First-principles data

Ga3CuAs2Te2 [P-4m2] was studied in HSE06+D3, where its heat of formation equals -0.37 eV per atom.

D024 Pd3Hf [P63/mmc] was studied in r2SCAN+rVV10, where its heat of formation equals -0.89 eV per atom. In the lab, it shows a formation enthalpy of -354 kJ/mol.

Within HSE06+D3, Zn2C8O8N12H20ICl3 [P1] is found to have a heat of formation of -0.69 eV per atom.

Within HSE, Y2O3 [R-3] is found to have a heat of formation of -3.69 eV per atom. Measurements on Y2O3 (cubic, Ia-3) find a formation enthalpy of -455.4 kcal/mol, or -3.95 eV/atom (298 K).